| formula | symmetry | system | method | remark | result | expt. |
|---|---|---|---|---|---|---|
| trigonal HgMg3Te8Zn4 | P3m1 | - | r²SCAN | - | a-axis lattice constant 4.443 Å; length of lattice vector c 29.37 Å; theoretical density 5.147 g/cm3; average nearest-neighbour interatomic distance 2.698 Å | - |
| orthorhombic BiIZn | Cmcm | ε_[001] = -1.6%, uniaxial | r2SCAN+D3(BJ) | - | a-axis lattice constant 4.777 Å; cell length b 21.19 Å; length of lattice vector c 4.225 Å; theoretical density 6.232 g/cm3; average nearest-neighbour interatomic distance 2.677 Å; distance from zinc to the closest atom in its first coordination shell 2.668 Å | - |
| tetragonal La3Sn | I4/mmm | - | GGA-PBEsol | - | a-axis lattice constant 4.878 Å; length of lattice vector c 10.15 Å; theoretical density 7.362 g/cm3; average nearest-neighbour interatomic distance 3.450 Å | - |
| hexagonal In3LaRh2 | P6/mmm | - | r²SCAN | - | a-axis lattice constant 5.902 Å; length of lattice vector c 4.306 Å; theoretical density 8.810 g/cm3; average nearest-neighbour interatomic distance 2.856 Å; average bond length from In to its 8 closest atoms 2.848 Å | - |
| orthorhombic Cr2V3 | Fmmm | - | r²SCAN | doubtful | a-axis lattice constant 4.113 Å; cell length b 4.124 Å; average nearest-neighbour interatomic distance 2.490 Å | - |
| trigonal MnS2 | P-3m1 | - | r2SCAN+rVV10 | - | a-axis lattice constant 3.358 Å; length of lattice vector c 5.628 Å; theoretical density 3.597 g/cm3; average nearest-neighbour interatomic distance 2.338 Å | MnS2 (hauerite, Pa-3): density = 3.46 g/cm³ (specific gravity) |
| Al2GeSe | I-42d | +1% biaxial strain in the (001) plane | r²SCAN | - | a-axis lattice constant 5.781 Å; length of lattice vector c 11.47 Å; theoretical density 3.562 g/cm3; average nearest-neighbour interatomic distance 2.467 Å; distance from selenium to the closest atom in its first coordination shell 2.560 Å; maximum first-shell bond length around selenium 2.560 Å | - |
| theta-Al2O3 | C2/m | under 1.5 GPa | r²SCAN | - | a-axis lattice constant 11.76 Å; cell length b 2.903 Å; length of lattice vector c 5.608 Å; theoretical density 3.647 g/cm3; average nearest-neighbour interatomic distance 1.782 Å; distance from oxygen to the closest atom in its first coordination shell 1.751 Å | Al2O3 (C2/m): a = 11.795, b = 2.91, c = 5.621 Å (powder, diffraction structure refinement, on the paper's own axes); Al2O3 (θ, C2/m) at ambient pressure: density = 3600 kg/m³ (approximate value) |
| monoclinic AlGa2InP4 | Cm | - | r²SCAN | - | a-axis lattice constant 13.06 Å; cell length b 3.933 Å; length of lattice vector c 6.835 Å; theoretical density 3.891 g/cm3; average nearest-neighbour interatomic distance 2.379 Å; lattice angle β of the conventional cell 99.95 ° | - |
| Co4Mn3Fe | Im-3m | - | r²SCAN | - | a-axis lattice constant 5.682 Å; theoretical density 8.264 g/cm3; average nearest-neighbour interatomic distance 2.460 Å | - |
| trigonal Ge3Hg4SiTe4 | P3m1 | - | r²SCAN | - | a-axis lattice constant 8.381 Å; length of lattice vector c 5.596 Å; theoretical density 7.604 g/cm3; average nearest-neighbour interatomic distance 2.820 Å; distance from tellurium to the closest atom in its first coordination shell 2.725 Å; maximum first-shell bond length around tellurium 2.864 Å | - |
| rhombohedral GaInO4Zn | R3m | under 10 GPa | r²SCAN | - | a-axis lattice constant 3.258 Å; length of lattice vector c 25.32 Å; theoretical density 6.720 g/cm3; average nearest-neighbour interatomic distance 1.948 Å; distance from oxygen to the closest atom in its first coordination shell 1.881 Å; maximum first-shell bond length around oxygen 2.160 Å | GaInO4Zn (R-3m): density = 6.1 g/cm³ (single crystal, epitaxial film, X-ray reflectivity) |
| tetragonal Ni4W | I4/m | - | r²SCAN | - | a-axis lattice constant 5.684 Å; length of lattice vector c 3.515 Å; theoretical density 12.24 g/cm3; average nearest-neighbour interatomic distance 2.509 Å; average bond length from Ni to its 12 closest atoms 2.523 Å | a = 5.73, c = 3.55 Å (body-centred tetragonal) |
| monoclinic In4N3Sb | Pm | - | r²SCAN | - | a-axis lattice constant 6.233 Å; cell length b 3.688 Å; length of lattice vector c 6.756 Å; theoretical density 6.664 g/cm3; average nearest-neighbour interatomic distance 2.250 Å; lattice angle β of the conventional cell 91.23 ° | - |
| trigonal CdMg2O3 | P3m1 | - | r²SCAN | - | a-axis lattice constant 3.315 Å; length of lattice vector c 8.343 Å; theoretical density 4.370 g/cm3; average nearest-neighbour interatomic distance 1.998 Å; average bond length from O to its 4 closest atoms 2.054 Å | - |
| tetragonal CO2 | P42/mnm | - | HSE06+D3 | doubtful: two programs disagree under rVV10 | a-axis lattice constant 4.337 Å | - |
| tetragonal Al2AsIn2Sb3 | P-4m2 | - | r²SCAN | - | a-axis lattice constant 4.412 Å; length of lattice vector c 12.48 Å; theoretical density 4.949 g/cm3; average nearest-neighbour interatomic distance 2.675 Å | - |
| monoclinic S3Se2TeZr3 | Cm | -1.5% (001) biaxial strain | r2SCAN+D3(BJ) | - | a-axis lattice constant 19.20 Å; cell length b 3.705 Å; length of lattice vector c 6.297 Å; theoretical density 4.864 g/cm3; average nearest-neighbour interatomic distance 2.605 Å; distance from selenium to the closest atom in its first coordination shell 2.652 Å | - |
| AlB2-type B2Lu | - | - | r²SCAN | - | a-axis lattice constant 3.231 Å; length of lattice vector c 3.688 Å; theoretical density 9.791 g/cm3; average nearest-neighbour interatomic distance 2.118 Å; average bond length from Lu to its 12 closest atoms 2.623 Å | a = 3.246, c = 3.704 Å (hexagonal), density = 9.656 g/cm³ (X-ray density) |
| orthorhombic AlN7Sc6 | Immm | +1.6% (001) biaxial strain | HSE06 | - | a-axis lattice constant 3.177 Å; cell length b 4.531 Å; length of lattice vector c 21.75 Å; theoretical density 4.187 g/cm3; average nearest-neighbour interatomic distance 2.204 Å; distance from nitrogen to the closest atom in its first coordination shell 2.139 Å | - |
| tetragonal Al2AsGaP2 | I-4m2 | - | r²SCAN | - | a-axis lattice constant 3.913 Å; length of lattice vector c 16.59 Å; theoretical density 3.406 g/cm3; average nearest-neighbour interatomic distance 2.386 Å; distance from phosphorus to the closest atom in its first coordination shell 2.375 Å; maximum first-shell bond length around phosphorus 2.379 Å | - |
| orthorhombic Ag3Cd2 | Immm | ε_[001] = -1.5%, uniaxial | r²SCAN | - | a-axis lattice constant 2.973 Å; cell length b 4.180 Å; length of lattice vector c 14.76 Å; theoretical density 9.934 g/cm3; average nearest-neighbour interatomic distance 2.915 Å; distance from cadmium to the closest atom in its first coordination shell 2.907 Å | - |
| CaIn2O4 | Cmcm | - | HSE06 | - | a-axis lattice constant 3.199 Å; cell length b 10.56 Å; length of lattice vector c 10.46 Å; theoretical density 6.276 g/cm3; average nearest-neighbour interatomic distance 2.164 Å; distance from calcium to the closest atom in its first coordination shell 2.288 Å | - |
| In2SeI4 | I4/mmm | - | HSE06 | - | a-axis lattice constant 8.112 Å; length of lattice vector c 9.046 Å; theoretical density 4.553 g/cm3; average nearest-neighbour interatomic distance 3.040 Å | - |
| cubic AsCu3Te4 | P-43m | under 0.5 GPa | r²SCAN | - | a-axis lattice constant 5.947 Å; theoretical density 6.125 g/cm3; average nearest-neighbour interatomic distance 2.556 Å; ⟨d⟩ from the Te site to its 4 NNs 2.578 Å | - |
| monoclinic AsS2 | P21 | - | r2SCAN+D3(BJ) | - | a-axis lattice constant 7.161 Å; cell length b 10.01 Å; length of lattice vector c 7.920 Å; theoretical density 3.385 g/cm3; average nearest-neighbour interatomic distance 2.179 Å; lattice angle β of the conventional cell 106.2 ° | a = 7.916, b = 9.937, c = 7.118 Å (on the paper's own axes) |
| trigonal Mo2S5TeW | P3m1 | -0.5% (0001) biaxial strain | r2SCAN+D3(BJ) | - | a-axis lattice constant 3.209 Å; length of lattice vector c 18.98 Å; theoretical density 6.507 g/cm3; average nearest-neighbour interatomic distance 2.438 Å; distance from molybdenum to the closest atom in its first coordination shell 2.390 Å; maximum first-shell bond length around molybdenum 2.691 Å | - |
| rhombohedral AlB4N5 | R3m | - | r²SCAN | - | a-axis lattice constant 2.672 Å; length of lattice vector c 32.86 Å; theoretical density 3.440 g/cm3; average nearest-neighbour interatomic distance 1.569 Å; distance from aluminum to the closest atom in its first coordination shell 1.738 Å; maximum first-shell bond length around aluminum 1.882 Å | - |
| monoclinic Fe2Nb9Ru | C2/m | - | r²SCAN | - | a-axis lattice constant 9.036 Å; cell length b 6.374 Å; length of lattice vector c 7.122 Å; theoretical density 8.950 g/cm3; average nearest-neighbour interatomic distance 2.743 Å; lattice angle β of the conventional cell 108.4 ° | - |
| tetragonal As3Cs2Mg4Na2P | I4mm | under 2 GPa | r²SCAN | - | a-axis lattice constant 6.200 Å; length of lattice vector c 16.58 Å; theoretical density 3.464 g/cm3; average nearest-neighbour interatomic distance 2.882 Å; distance from sodium to the closest atom in its first coordination shell 3.193 Å; maximum first-shell bond length around sodium 3.220 Å | - |
| MoRh2 | Immm | - | r²SCAN | - | a-axis lattice constant 2.713 Å; cell length b 3.828 Å; length of lattice vector c 8.231 Å; theoretical density 11.72 g/cm3; average nearest-neighbour interatomic distance 2.713 Å | - |
| IrCoZnGa | F-43m | - | r²SCAN | - | a-axis lattice constant 5.875 Å; theoretical density 12.65 g/cm3; average nearest-neighbour interatomic distance 2.544 Å | - |